Calculated properties

crystal & space group & theory & mean atomic volume [Å3/atom] & lab value \\
\hline
Na2Cd2O3 & I41md & r²SCAN & 15.3 & - \\
brownmillerite-type AlMnCa2O5 & - & GGA-PBE & 12.2 & volume 11.87 Å³/atom (diffraction) \\
RbAu4In6 & P-6m2 & GGA-PBE & 24.7 & volume 23.05 Å³/atom (293 K, diffraction) \\
CuMnSe2 & I-42d & r2SCAN+rVV10 & 21.9 & - \\
PbSiF6 & R-3m, rhombohedral & r²SCAN & 12.1 & - \\
Mo6BaS8 Chevrel phase & - & GGA-PBEsol & 18.8 & volume 19.54 Å³/atom (177 K, diffraction) \\
GdMg & P4/mmm & r2SCAN+rVV10 & 27.9 & GdMg (Pm-3m): volume 27.96 Å³/atom (diffraction) \\
GdLaO3 & P-3m1, trigonal & r²SCAN & 15.3 & - \\
Ir6FeMn3 & P4/mmm, tetragonal & r²SCAN & 13.7 & - \\
Yb2InGe2 & P4/mbm & r²SCAN & 22.6 & volume 22.30 Å³/atom (120 K, diffraction) \\
FeWTiB2 & Cmmm, orthorhombic & r²SCAN & 10.4 & - \\
TaSi2 & I4/mmm & r²SCAN & 14.5 & TaSi2 (P6422): volume 14.47 Å³/atom (diffraction) \\
Mo3WZr2 & R-3m, rhombohedral & r²SCAN & 18.3 & - \\
Os3Hf3Si2As & P-6, hexagonal & r²SCAN & 15.8 & - \\
Hf3MnCN3 & Pm-3m, cubic & r²SCAN & 11.6 & - \\
V2Rb2OS2 & I4/mmm, tetragonal & r²SCAN & 20.5 & - \\
CuBaSeF & P4/nmm, tetragonal & HSE & 20.7 & - \\
Be3MgSe4 & P-43m, cubic & r2SCAN+rVV10 & 19.2 & - \\
Mg7LaRbAs6 & R3, rhombohedral & r²SCAN & 24.4 & - \\
MoHfTe2S2 & P3m1, trigonal & GGA-PBEsol & 24.0 & - \\
Mo4InO6 & P4/mbm, tetragonal & r²SCAN & 12.2 & - \\
ScLuGd2S6 & P2_1/c, monoclinic & r²SCAN & 22.3 & - \\
NbLi2NaO4 & I-42m, tetragonal & r²SCAN & 11.8 & - \\
NbKO2 & P6_3/mmc, hexagonal & GGA-PBE & 12.9 & - \\